Calculated properties

crystal; symmetry; method; result; experiment
MnRuAl2; Fm-3m, no. 225; DFT (r2SCAN); "modulus of rigidity (G) 53 GPa; elastic modulus 142 GPa"; -
NaSbSe2; R-3m; DFT (r2SCAN); heat of formation -0.72 eV/atom; -
rubidium hexafluorophosphate (RbPF6); Fm-3m, no. 225; hybrid DFT (HSE06); calculated band gap 9.31 eV; -
tetragonal triuranium silicide; -; DFT (PBE); average volume per atom 19.2 Å³ per atom; volume 19.77 Å³/atom (diffraction)